- potassium sodium uranium bromide (K2NaUBr6) (No. 225): PBEsol+U largest spin moment on one atom 2.721 μB
- RbNaMoF6 (P312): DFT (LDA) largest spin moment on one atom 1.509 μB
- H4FeNBr3 (No. 173): hybrid DFT (HSE06) largest spin moment on one atom 3.634 μB
- manganese zinc scandium selenide (MnZnSc4Se8) (No. 216): B3LYP largest spin moment on one atom 4.401 μB
- MnTi3O8 (R-3m): rev-vdW-DF2 largest spin moment on one atom 2.708 μB, median energy of the optical transitions 5.106 eV
- C10H24N2NiO6 (No. 5), at 1 gigapascals: rVV10 largest spin moment on one atom 1.599 μB
- ordered NiMo0.75W0.25O4 (No. 5): HSE12 largest spin moment on one atom 1.749 μB
- Mn-Re-Ir compound MnReIr8 (No. 83), magnetic ordering: UUD: BLYP largest spin moment on one atom 3.086 μB
- barium iridium oxide (Ba3IrO6) (No. 12): DFT-PBEsol largest spin moment on one atom 1.511 μB
- cesium potassium chromium telluride (CsK2Cr3Te6) (No. 12), ferromagnetic (100) sheets with alternating magnetization: hybrid DFT (HSE06) largest spin moment on one atom 3.336 μB
- strontium vanadium fluoride (SrVF6) (No. 12), with the lattice vectors of SrMoF6: DFT-PBEsol largest spin moment on one atom 0.949 μB
- calcium nickel manganese oxide (Ca3NiMnO6) (No. 167): hybrid DFT (HSE06) (remark: not the ground state) largest spin moment on one atom 2.903 μB; vs measured: ordered moment 2.2 μB (for Mn, neutron powder diffraction)
- Nd-Pd-Sn compound NdPd2Sn2 (No. 139), -3% strain applied along the [100] axis: HSEsol largest spin moment on one atom 3.100 μB
- Rb2FeO4 (Cmcm), spins alternating (001) planes: AM05 largest spin moment on one atom 1.287 μB, energy relative to the ferromagnetic start -3.34 meV per Fe atom
- thallium manganese tin fluoride (Tl4MnSnF12) (No. 166), biaxially strained by +1% in the (0001) plane: optB88-vdW largest spin moment on one atom 2.641 μB
- cubic double perovskite NbCrSr2O6, ferromagnetic: r²SCAN+SOC largest spin moment on one atom 2.742 μB, largest orbital moment on one atom, in size 0.026 μB
- NaCrS2 (P-3m1), on the lattice of NaCrSe2: DFT (LDA) largest spin moment on one atom 2.748 μB, magnetocrystalline anisotropy (positive for an easy axis) 0.016 meV/atom, magnetocrystalline anisotropy per volume (positive for an easy axis) 0.128 MJ/m³, orbital moment of the most magnetic element -0.032 μB; vs measured: unstrained NaCrS2 (O3-type layered, rhombohedral, R-3m): ordered moment 3 μB (for Cr, quoted experimental value)
- FeIn2 (Fddd), on the lattice of OsIn2: hybrid DFT (HSE06) largest spin moment on one atom 2.913 μB
- ZnMn2SnO6 (R3), spins alternating (0001) planes: DFT (r2SCAN) largest spin moment on one atom 4.186 μB, energy relative to the ferromagnetic start 22.70 meV per Mn atom
- MnMg4STe4 (No. 82): DFT (r2SCAN) largest spin moment on one atom 4.389 μB
- Fe-Ir-Zn compound FeIr2Zn (No. 166), tetrahedral spin order: DFT (r2SCAN) largest spin moment on one atom 3.143 μB
- calcium manganese oxide (Ca2MnO3) (No. 71), +3.6% strain applied along the [010] axis: r²SCAN+rVV10 largest spin moment on one atom 4.495 μB
- La2NiPtO6 (C2/m), spins parallel: hybrid DFT (HSE06) largest spin moment on one atom 1.680 μB
- Ni2AgAsO6 (No. 146), ferromagnetic: MS-B86bl largest spin moment on one atom 1.600 μB